Calculated properties

formula  space group  system  method  result  observed
SrWO4 (strontium tungstate)  P4/nbm, No. 125  spin polarization neglected  DFT-r2SCAN  formation energy per atom -2.84 eV/atom  SrWO4 (I41/a): formation enthalpy -1639 kJ/mol (298 K, Barin's thermochemical tables)
CdHgSeS  R3m, No. 160  -  HSE06+D3  formation energy per atom -0.49 eV/atom  -
Mg(OH)F  Pnma  -  a hybrid's calculation of manganese's light (HSE06 ΔSCF on r2SCAN+U's structure, scaled to measurement)  E_em(Mn²⁺) 1.826 eV  -
rock-salt titanium carbide  -  -  DFT-PBEsol  calculated density 5.03 g/cm3; density of states at the Fermi level 0.14 per eV per atom  density 4.93 g/cm³ (fcc)